SnSi4Ge5 (space group R3m) by SCAN (remark: doubtful: so small a gap may close between the k-points) → computed band gap 0.0 eV
NaNbO$_3$ (space group No. 33), (001) biaxial strain, ε = +3% by DFT (LDA) → volume 12 Å³/atom [lab value: unstrained NaNbO3 (Pbcm): volume = 11.88 Å³/atom (diffraction)]
TlGaSeTe (space group No. 46) by MACE-MPA-0 (machine-learned potential) → volume 31 Å³/atom
Li$_8$ZrO$_6$ (space group No. 148) by DFT-PBEsol (remark: doubtful) → electron effective mass 1.81 m_e
ordered Sn$_{0.75}$Ge$_{0.25}$Se (space group No. 8) by DFT-PBEsol (remark: doubtful: it includes the strain energy of another functional's geometry) → formation energy -0.4 eV/atom
magnesite (MgCO$_3$), uniaxially strained by +3.6% along [11-20], zero transverse strain by DFT-PBE → computed smallest direct gap 5.565 eV
ordered Sn$_{0.25}$Si$_{0.75}$O$_2$ (space group No. 12), -1% strain applied along the [010] axis by DFT-PBE → computed band gap 3.2 eV
MnFeP2 (space group Pmn21) by PET-OMat-S (machine-learned potential) → volume 11 Å³/atom
CuAu-ordered Ga2SbAs (space group P-4m2) by DFT-r2SCAN → volume 26 Å³/atom
CsScI4 (space group Cmmm) by DFT-r2SCAN (remark: doubtful) → electron effective mass 1.40 m_e
rutile-type SiO$_2$, +2.4% strain applied along the [110] axis by DFT-PBEsol → volume 8 Å³/atom [lab value: unstrained SiO2 (P42/mnm): volume = 7.75 Å³/atom (diffraction)]
Li$_2$BiAsO$_6$ (space group No. 83) by MACE-MPA-0 (machine-learned potential) → shear modulus (Hill average) 49.31 GPa, Young's modulus (Hill average) 129.7 GPa, elastic constant C11 173.5 GPa, elastic constant C12 127.7 GPa, elastic constant C13 48.22 GPa, elastic constant C33 259.3 GPa
InS (space group P63/mmc) by HSE03 → computed band gap 0.0 eV [lab value: InS (orthorhombic, Pnnm): band gap = 2.07 eV (4.2 K)]
MgAuP (space group No. 62) by MACE-MPA-0 (machine-learned potential) → lowest optical phonon at the zone centre (negative if imaginary) -28.47 cm⁻¹
ordered Cs$_{0.5}$Na$_{0.5}$O$_4$I (space group No. 166) by revPBE+D3(BJ) → hole mass (harmonic mean over directions) 3.567 m_e
ordered LiGa$_{0.5}$Al$_{0.5}$O$_2$ (space group No. 12) by GLLB-SC → electron effective mass 0.52 m_e
ordered FeSe$_{0.5}$Te$_{0.5}$ (space group No. 129), +3% strain applied along the [110] axis by PBE+D3(BJ) → density of states within about 0.2 eV of the Fermi level 0.749 states/eV per atom, spin polarisation near the Fermi level 19.63 %, largest spin moment on one atom 1.886 μB, energy relative to the unstrained cell 6.871 meV/atom, uniaxial stress, positive in tension 3.769 GPa
Re2O4Cl5 (space group P1) by rev-vdW-DF2 → volume 22 Å³/atom [lab value: volume = 22.82 Å³/atom (diffraction)]
AgBiPCl (space group No. 31) by DFT-PBEsol → lattice constant a 4.073 Å, lattice constant b 10.51 Å, lattice constant c 4.338 Å, density 6.856 g/cm³, mean distance to the nearest neighbour 2.524 Å
PbBr$_2$ (space group No. 164) by rVV10 → computed smallest direct gap 2.201 eV [lab value: PbBr2 (Pnma): band gap = 4.23 eV (from exciton spectrum)]
beta-Y$_2$Si$_2$O$_7$ (space group No. 12), +2% strain applied along the [001] axis by DFT-r2SCAN (remark: doubtful) → hole mass (harmonic mean over directions) 2.751 m_e
PHF$_2$ (space group No. 19), (001) in-plane biaxial strain of +2%, no out-of-plane cell relaxation by PBE0@PBE → computed band gap 5.1 eV
TiMoSeTe$_3$ (space group No. 156), -4.5% strain applied along the [11-20] axis by optB86b-vdW → density of states within about 0.2 eV of the Fermi level 0.345 states/eV per atom
Tl2SnTe3 (space group C2/m), -2.4% biaxial strain in the (001) plane by rev-vdW-DF2 → longest distance from Te to its first shell of neighbours 2.828 Å, strain normal to the (001) plane 1.912 %